Computed values

Al2PSb in R-3m by r2SCAN → enthalpy of formation -0.1 eV atom⁻¹
VW2MoC4 in Pmm2 by r2SCAN → enthalpy of formation -0.2 eV atom⁻¹
WMoCSi in Pmm2 by r2SCAN → enthalpy of formation 0.0 eV atom⁻¹
Ti2MoCN2 in I4mm by r2SCAN+SOC (remark: doubtful: it includes the strain energy of another functional's geometry) → enthalpy of formation -1.1 eV atom⁻¹
CdZn2SeTe2 in I-4m2 by PET-OMat-S+D3(BJ) (machine-learned potential) → enthalpy of formation -0.4 eV atom⁻¹
Hf2CP in R-3m by optB88-vdW → enthalpy of formation -1.2 eV atom⁻¹
ZrNb2C3 in P-3m1 by PET-MAD-S 1.6 (machine-learned potential) → enthalpy of formation -0.8 eV atom⁻¹
ZrTa2C3 in I4/mmm by PET-OMat-S (machine-learned potential) → enthalpy of formation -0.7 eV atom⁻¹
AlBN2 in P-4m2 by PBEsol → enthalpy of formation -1.1 eV atom⁻¹
HfSiC2 in P-4m2 by PET-MAD-S 1.6 (machine-learned potential) → enthalpy of formation -0.1 eV atom⁻¹
YScGaN3 in P3m1 by PET-OMat-S+D3(BJ) (machine-learned potential) → enthalpy of formation -1.3 eV atom⁻¹
CdAuSn in P63/mmc by LDA (remark: doubtful: it includes the strain energy of another functional's geometry) → enthalpy of formation 0.0 eV atom⁻¹
Ti2CAl MAX phase in P63/mmc by PBEsol → enthalpy of formation -0.8 eV atom⁻¹
YSi2 in R-3m by PBEsol → enthalpy of formation -0.6 eV atom⁻¹
TaNbSi in P3m1 by r2SCAN → enthalpy of formation 0.0 eV atom⁻¹
AuCu2In in P-3m1 by PET-OMAD-S (machine-learned potential) → enthalpy of formation 0.1 eV atom⁻¹
PtRh in R-3m by r2SCAN+rVV10 (remark: doubtful: it includes the strain energy of another functional's geometry) → enthalpy of formation 0.0 eV atom⁻¹
TlBiTe2 in R-3m by rev-vdW-DF2 → enthalpy of formation -0.3 eV atom⁻¹
Na2In in I4/mcm by PBEsol → enthalpy of formation -0.1 eV atom⁻¹
Zr2N2S in P-3m1 by PBEsol → enthalpy of formation -1.9 eV atom⁻¹
CsCl-type CaHg in Pm-3m by PBEsol → enthalpy of formation -0.6 eV atom⁻¹; vs measured: formation enthalpy = -114 kJ/mol (298 K, Knudsen effusion mass spectrometry)
Cs4I3Cl in Im-3m by LDA → enthalpy of formation -1.9 eV atom⁻¹
Hf2NbCN2 in P-3m1 by r2SCAN → enthalpy of formation -1.4 eV atom⁻¹
ZrOs in Pm-3m by PET-OMAD-S (machine-learned potential) → enthalpy of formation -0.5 eV atom⁻¹
RhGa3 in Pm-3m by optB88-vdW → enthalpy of formation -0.1 eV atom⁻¹; vs measured: RhGa3 (P42/mnm): formation enthalpy = -179 kJ/mol (by direct synthesis calorimetry)
Ru4GeSi3 in R3 by LDA → enthalpy of formation -0.6 eV atom⁻¹
CaCuN in P63/mmc by r2SCAN → enthalpy of formation -0.3 eV atom⁻¹
half-Heusler TaFeSb by PBEsol → enthalpy of formation -0.4 eV atom⁻¹
cubic CoSe2 in Pa-3 by PBE → enthalpy of formation -0.3 eV atom⁻¹; vs measured: formation enthalpy = -105.5 kJ/mol (298.15 K, selected mean of calorimetric and electrochemical cell values)
InBPSb in R3m by vdW-DF-C09 → enthalpy of formation 0.1 eV atom⁻¹
TiTaRu2 in P-6m2 by PET-OMAD-S (machine-learned potential) → enthalpy of formation -0.1 eV atom⁻¹
CaGe2 in I4/mmm by SCAN → enthalpy of formation -0.2 eV atom⁻¹